{"formula": "TiVMn2B2", "sg": "Fmm2", "case": "applied [010]–[100] shear of +1.5%", "xc": "DFT (PBEsol)", "magnetic moment [μB per atom]": 0.10}
{"formula": "NaSrNiF6", "sg": "P-31c", "xc": "PBE+U", "magnetic moment [μB per atom]": 0.33}
{"formula": "Na2FeO3", "sg": "Cmc21", "case": "+0.5% biaxial strain in the (001) plane", "xc": "PW91", "magnetic moment [μB per atom]": 0.00}
{"formula": "Fe2PtNi5", "sg": "Pmmm", "case": "cell parameters taken from Fe2CoNi5", "xc": "DFT (PBE)", "magnetic moment [μB per atom]": 1.18}
{"formula": "MnFeGa", "sg": "P63/mmc", "xc": "DFT (PBEsol)", "remark": "doubtful", "magnetic moment [μB per atom]": 1.43}
{"formula": "Li4CrF7", "sg": "F-43m", "xc": "PBE+U", "magnetic moment [μB per atom]": 0.25}
{"formula": "AgCrS2", "sg": "R3m", "xc": "PW91", "magnetic moment [μB per atom]": 0.75}
{"formula": "SrMnO3", "sg": "P63/mmc", "case": "spins antiparallel between neighbouring (0001) planes", "xc": "PBE+U", "magnetic moment [μB per atom]": 0.00}
{"formula": "Fe3Ni5Zn2", "sg": "P4/mmm", "case": "applied [100]–[001] shear of +6.75%", "xc": "DFT (PBE)", "magnetic moment [μB per atom]": 1.02}
{"formula": "FeCl2", "sg": "R-3m", "case": "ε_biax = -0.75% in the (0001) plane", "experiment": "unstrained FeCl2 (R-3m): saturation moment per atom = 1.467 μB (single crystal, in a saturating field, 4.2 K, saturation magnetisation above the metamagnetic transition)", "xc": "rev-vdW-DF2", "magnetic moment [μB per atom]": 1.33}
{"formula": "TaV3O8", "sg": "Pmmm", "case": "cell parameters taken from TaNb3O8", "xc": "DFT-LDA", "magnetic moment [μB per atom]": 0.32}
{"formula": "clinopyroxene CaCoSi2O6", "case": "+2% [010] uniaxial strain, lateral dimensions fixed", "xc": "DFT (PBEsol)", "magnetic moment [μB per atom]": 0.30}
{"formula": "AgMnF5", "sg": "Immm", "xc": "r2SCAN meta-GGA", "magnetic moment [μB per atom]": 0.43}
{"formula": "CoCdO2", "sg": "R-3m", "case": "cell parameters taken from CoNiO2", "xc": "DFT (PBE)", "magnetic moment [μB per atom]": 0.74}
{"formula": "NaPtFeO3", "sg": "Fddd", "xc": "r2SCAN meta-GGA", "magnetic moment [μB per atom]": 0.00}
{"formula": "monoclinic NiWO4", "case": "-3.6% uniaxial strain parallel to [001]", "xc": "DFT (PBEsol)", "magnetic moment [μB per atom]": 0.33}
{"formula": "FeO", "sg": "Fm-3m", "case": "-1% biaxial strain in the (001) plane", "xc": "PW91", "magnetic moment [μB per atom]": 2.00}
{"formula": "Li2MnSnO4", "sg": "Imma", "xc": "r2SCAN meta-GGA", "magnetic moment [μB per atom]": 0.00}
{"formula": "FeCo2Ni", "sg": "C2/m", "case": "+3% uniaxial strain parallel to [010]", "xc": "DFT-LDA", "magnetic moment [μB per atom]": 1.61}
{"formula": "VMoS4", "sg": "P-6m2", "case": "cell parameters taken from TaMoS4", "xc": "DFT-LDA", "magnetic moment [μB per atom]": 0.09}
{"formula": "LaFeO3", "sg": "R-3c", "case": "in the ferromagnetic phase", "experiment": "LaFeO3 (orthorhombic perovskite, Pnma): saturation moment per atom = 0.0088 μB (single crystal, in a saturating field, weak ferromagnetic moment of canted antiferromagnet)", "xc": "DFT (PBE)", "magnetic moment [μB per atom]": 0.61}
{"formula": "ReTe2", "sg": "P-3m1", "xc": "SCAN", "magnetic moment [μB per atom]": 0.42}
{"formula": "Fe2Co2Pd", "sg": "R3m", "xc": "r2SCAN meta-GGA", "remark": "doubtful: two programs disagree under PBEsol", "magnetic moment [μB per atom]": 2.01}
{"formula": "Ni3SO6", "sg": "R3", "case": "ε_biax = +1.5% in the (0001) plane", "xc": "r²SCAN+rVV10", "remark": "not the ground state", "magnetic moment [μB per atom]": 0.60}
{"formula": "B27 FeB", "experiment": "saturation moment per atom = 0.56 μB (FeB type, bulk magnetic measurements)", "xc": "DFT (PBE)", "magnetic moment [μB per atom]": 0.58}
{"formula": "Ca3CoO4F", "sg": "I4/mcm", "xc": "r2SCAN meta-GGA", "magnetic moment [μB per atom]": 0.00}
{"formula": "cubic perovskite BaRuO3", "sg": "Pm-3m", "case": "cell parameters taken from SrRuO3", "experiment": "unstrained BaRuO3 (3C cubic perovskite, Pm-3m): saturation moment per atom = 0.16 μB", "xc": "PW91", "magnetic moment [μB per atom]": 0.29}
{"formula": "TiCr3O6", "sg": "R3", "case": "+1% uniaxial strain parallel to [1-100]", "xc": "DFT (PBEsol)", "magnetic moment [μB per atom]": 0.20}
{"formula": "CsBaCrO3", "sg": "Cmce", "xc": "PBE+U", "magnetic moment [μB per atom]": 0.50}
{"formula": "rutile-type MnF2", "xc": "LDA (VWN)", "remark": "not the ground state", "magnetic moment [μB per atom]": 1.67}
{"formula": "ScCr4Mn", "sg": "P-3m1", "xc": "DFT (PBE)", "magnetic moment [μB per atom]": 0.00}
{"formula": "TiPt6Si6", "sg": "P6/mmm", "case": "at 10 GPa", "xc": "SCAN", "magnetic moment [μB per atom]": 0.06}